When Hf<sub>3</sub>N<sub>4</sub> [I-43d] is calculated with PBE (remark: doubtful: it includes the strain energy of another functional's geometry), the formation energy is -1.5 eV per atom.
We ran PBE+D3 on the (11-20) surface of ZnSiPAs [R3m] (9.7-Å-thick slab) and found that its density of states within about 0.2 eV of the Fermi level is 0.239 states/eV per atom.
We ran r2SCAN on BPS<sub>4</sub> [I-4] and found that its lattice constant a is 5.338 Å and its lattice constant c is 8.026 Å.
We ran PBE on Si at a substitutional site in Ge [Ia-3] (site fraction 1/32) and found that its lattice constant a is 7.049 Å, its mean distance from the doped site to its 4 nearest neighbours is 2.462 Å and its change in volume per atom is -0.572 %.
When a neutral O vacancy (next to 1 Pb and 3 Sn) in PbSnO2 [Pmm2] (24-atom cell, from the pure elements) is calculated with rVV10, the formation energy is 3.9 eV.
We ran MACE-MPA-0 (machine-learned potential) on In2AlGaO6 [R3] and found that its shear modulus (Hill average) is 79.49 GPa, its Young's modulus (Hill average) is 207.8 GPa, its highest zone-centre vibration of the computed cell is 628.9 cm⁻¹, its energy of mixing from InGaO3 and InAlO3 in the R32 structure is -1.654 meV/atom, its Poisson's ratio (Hill average) is 0.307 and its longitudinal speed of sound in a polycrystal is 6.752 km/s.
When a Bi-for-Sn substitution in ordered Sn<sub>0.25</sub>Si<sub>0.75</sub> [P2<sub>1</sub>/m] (site fraction 1/8) is calculated with AM05 (remark: doubtful: it includes the strain energy of another functional's geometry), the substitution energy is 0.8 eV.
When the (110) surface of PtLaGe [I4<sub>1</sub>md] (4.6-Å-thick slab) is calculated with r2SCAN (remark: doubtful: it includes the strain energy of another functional's geometry), the surface energy is 1.1 J/m².
We ran HSE06 on the (11-20) surface of Li<sub>4</sub>SrCTe [R3m] (6.4-Å-thick slab) (remark: doubtful: the cells may differ in a second way, such as a distortion that only some of them made, so their differences needn't come from the stated change) and found that its calculated smallest direct gap is 0.533 eV.
When a B-for-C substitution (site 2 of 2) in Ta<sub>2</sub>HfC<sub>3</sub> [Immm] (B doping level: 6.67%) is calculated with r2SCAN, the density of states within about 0.4 eV of the Fermi level is 0.257 states/eV per atom.
We ran PBE on the (111) surface of fcc Cu (16.4-Å-thick slab) and found that its work function is 4.9 eV. Experiment gives the (111) surface of Cu (Fm-3m) a work function of 4.76 eV ((111) face, photoelectric).
When rock-salt ZrN [Fm-3m] is calculated with r2SCAN, the formation energy is -1.9 eV per atom. In experiments on it, the formation enthalpy is -372 kJ/mol, or -1.928 eV/atom (298 K).
We ran PBEsol on Hf substituting for Zr (site 3 of 3) in Zr5C2N3 [R-3m] (20% Hf) and found that its density of states within about 0.4 eV of the Fermi level is 0.252 states/eV per atom.
We ran PBE+D3(BJ) on an isolated sheet of O1-NiO<sub>2</sub> [P-3m1] (1L) and found that its cleavage energy is 0.3 J/m².
When Ca<sub>2</sub>Si<sub>2</sub>As<sub>3</sub>Br<sub>3</sub> [Cm] is calculated with PBEsol, the volume is 27 Å³ per atom.
We ran SevenNet-0+D3(BJ) (machine-learned potential) on a neutral O vacancy (site 2 of 3) in Mg4ZnO5 [R-3m] (40-atom cell, from the pure elements) and found that its formation energy is 7.8 eV.
When the (010) surface of ordered Ga<sub>0.6</sub>Al<sub>0.4</sub>P [Cm] (3.8-Å-thick slab) is calculated with LDA, the mean distance to the nearest neighbour is 2.267 Å, the distance between the film's outermost nuclei is 2.386 Å and the shortest distance between two atoms is 2.260 Å.
We ran PBEsol on ordered Mg<sub>0.5</sub>Zn<sub>0.5</sub>Se [P3m1] and found that its lattice constant a is 4.086 Å, its lattice constant c is 6.711 Å, its density is 4.238 g/cm³, its mean distance to the nearest neighbour is 2.475 Å and its shortest distance between two atoms is 2.444 Å.
When BiSbSe<sub>3</sub> [R3m] is calculated with r²SCAN+D3(BJ), the calculated smallest direct gap is 0.148 eV.
When the (110) surface of zinc-blende Si<sub>0.5</sub>Ge<sub>0.5</sub> (H-capped slab of thickness 6.0 Å) is calculated with PBEsol, the ionization potential is 4.7 eV.
We ran PBEsol on the (11-20) surface of ordered Ga<sub>0.5</sub>Al<sub>0.5</sub>P [P3m1] (3.8-Å-thick slab) and found that its electron affinity is 3.9 eV.
When Nb<sub>2</sub>PbSrO<sub>6</sub> [Fm-3m] is calculated with MACE-MPA-0 (machine-learned potential), the volume is 14 Å³ per atom.
When an isolated sheet of Sb<sub>2</sub>S<sub>3</sub> is calculated with PBE+D3, the formation energy is -0.2 eV per atom.
When Si<sub>8</sub>Ge<sub>7</sub>C [Pm] is calculated with r2SCAN (remark: doubtful: it includes the strain energy of another functional's geometry), the energy of mixing from SiGe and SiC in the Pm structure is 69.32 meV/atom.
When a Si-for-Ga substitution (site 1 of 3) in ordered Ga<sub>0.6</sub>Al<sub>0.4</sub>As [Cm] (site fraction 1/9) is calculated with WC (remark: doubtful: it includes the strain energy of another functional's geometry), the substitution energy is 1.2 eV.
When the (11-20) surface of ordered In<sub>0.5</sub>Ga<sub>0.5</sub>Sb [P3m1] (8.9-Å-thick slab) is calculated with HSE06, the electron affinity is 3.6 eV.
When a Pb-for-In substitution in InPd<sub>2</sub>Sr<sub>2</sub> [C2/c] (Pb doping level: 25%) is calculated with optB88-vdW, the density of states within about 0.4 eV of the Fermi level is 0.485 states/eV per atom.
When a Hg-for-Ga substitution in GaIrLi<sub>2</sub> [F-43m] (site fraction 1/8) is calculated with r2SCAN, the substitution energy is 1.6 eV.
When the (010) surface of ordered Ga<sub>0.5</sub>Al<sub>0.5</sub> [Cm] (5.9-Å-thick slab) is calculated with PBEsol, the density of states within about 0.2 eV of the Fermi level is 0.473 states/eV per atom.
We ran LDA on a neutral Pb vacancy in PbGe [F-43m] (calculated in a cell of 32 atoms) (remark: doubtful) and found that its density of states within about 0.4 eV of the Fermi level is 0.342 states/eV per atom.
We ran PBEsol on Si substituting for As in Al2AsSb [F-43m] (25% Si) and found that its lattice constant a is 11.84 Å, its mean distance from the doped site to its 4 nearest neighbours is 2.446 Å and its change in volume per atom is -0.355 %.
We ran PBEsol on MgPbF4 [P4/mmm] and found that its lattice constant a is 3.752 Å, its lattice constant c is 5.703 Å, its density is 6.362 g/cm³, its mean distance to the nearest neighbour is 2.278 Å and its mean distance from Pb to its 8 nearest neighbours is 2.488 Å.